EAM (force field) predicts that Fe2PtNi5 [No. 25] has a volume per atom of 11.3 Å3/atom.

PBE gives PdNi3Ge2Si2 [No. 6] (biaxial ε∥ = +1.5%, (010) plane) a volume per atom of 13.8 Å3/atom.

PBE gives SnSi2 [No. 139] a volume per atom of 19.9 Å3/atom.

PBEsol predicts that TiNi2Ag [No. 225] has a volume per atom of 13.0 Å3/atom.

PET-OMAD-S (machine-learned potential) predicts that ordered Mg0.5Zn0.5 [No. 221] has a volume per atom of 17.2 Å3/atom.

Experimentally, TaIr3 (Pm-3m) has a volume of 14.70 Å³/atom (diffraction). PET-OMat-S (machine-learned potential) gives L12 TaIr3 [Pm-3m] a volume per atom of 15.1 Å3/atom.

MACE-MPA-0+D3(BJ) (machine-learned potential) predicts that Al2TeSe [R3m] has a volume per atom of 27.2 Å3/atom.

In experiments on Lu2O3 (I213), the volume is 13.94 Å³/atom (diffraction). r2SCAN+D3(BJ) predicts that lutetium sesquioxide (Lu2O3) [No. 148] has a volume per atom of 14.3 Å3/atom.

SevenNet-0 (machine-learned potential) gives KAgH2O2 [Pma2] a volume per atom of 13.7 Å3/atom.

MACE-MPA-0 (machine-learned potential) gives VAl2 [P6/mmm] a volume per atom of 14.6 Å3/atom.

PBEsol predicts that ordered NiGe0.5Si0.5 [No. 11] has a volume per atom of 12.5 Å3/atom.

PET-OMAD-S (machine-learned potential) predicts that ilmenite-type ZnGeO3 [R-3] (at 3 GPa) has a volume per atom of 9.8 Å3/atom.

MACE-MPA-0 (machine-learned potential) gives Ti2NbN3 [No. 71] a volume per atom of 10.0 Å3/atom.

PBE gives Ga4N3As [No. 25] a volume per atom of 14.2 Å3/atom.

PET-OMAD-S (machine-learned potential) gives CsCl-type ScAl (biaxial ε∥ = +2.4%, (001) plane) a volume per atom of 19.0 Å3/atom.

PET-MAD-S 1.6 (machine-learned potential) predicts that Ti2Hf3Nb2C7 [Imm2] (at 10 GPa) has a volume per atom of 11.0 Å3/atom.

Measurements on unstrained AlN (P63mc) find a volume of 10.43 Å³/atom (diffraction). PBE gives layered hexagonal aluminium nitride [No. 194] (biaxial ε∥ = +0.75%, (10-10) plane) a volume per atom of 10.0 Å3/atom.

Stillinger-Weber (force field) gives Cd2HgZnS4 [No. 156] (-1% uniaxial deformation along [11-20]) a volume per atom of 23.4 Å3/atom.

PBE predicts that TiTaCo6 [No. 123] (biaxial ε∥ = +4.5%, (100) plane) has a volume per atom of 12.3 Å3/atom.

As measured, TaN (P-6m2) has a volume of 10.78 Å³/atom (diffraction). PBE predicts that theta-tantalum(III) nitride [No. 187] has a volume per atom of 10.8 Å3/atom.

Measurements on unstrained SiO2 (C2/c) find a volume of 17.22 Å³/atom (diffraction). non-SCC DFTB (tight binding) gives silicon(IV) oxide (SiO2) [No. 15] (biaxial ε∥ = +1.6%, (010) plane) a volume per atom of 14.4 Å3/atom.

PET-OMAD-S (machine-learned potential) predicts that ZnGa2 [Fm-3m] has a volume per atom of 17.9 Å3/atom.

SevenNet-0 (machine-learned potential) gives Hf8C5 [No. 166] a volume per atom of 15.3 Å3/atom.

r2SCAN gives Ge2Sb2Se5 [No. 8] a volume per atom of 26.7 Å3/atom.

PET-OMat-S (machine-learned potential) gives Nb2S5 [No. 55] (at p = 7.5 GPa) a volume per atom of 20.1 Å3/atom.

PBE+U predicts that NaLiFe2O4 [No. 74] has a volume per atom of 10.2 Å3/atom.

GFN1-xTB (tight binding) gives Ga2InN3 [No. 146] (+0.8% uniaxial deformation along [0001]) a volume per atom of 14.3 Å3/atom.

PBEsol predicts that RuGe [No. 194] (starting prototype: NiAs) has a volume per atom of 15.1 Å3/atom.

r2SCAN gives InGaAsSb [No. 17] a volume per atom of 28.7 Å3/atom.

GFN1-xTB (tight binding) predicts that W2S3Se [Cm] (at 3 GPa) has a volume per atom of 16.6 Å3/atom.

PBEsol gives MgSnZn2O4 [No. 111] (-0.8% uniaxial deformation along [001]) a volume per atom of 13.4 Å3/atom.

PET-OMAD-S (machine-learned potential) predicts that barium hexafluorostannate (BaSnF6) [No. 148] (biaxial ε∥ = +0.75%, (0001) plane) has a volume per atom of 14.8 Å3/atom.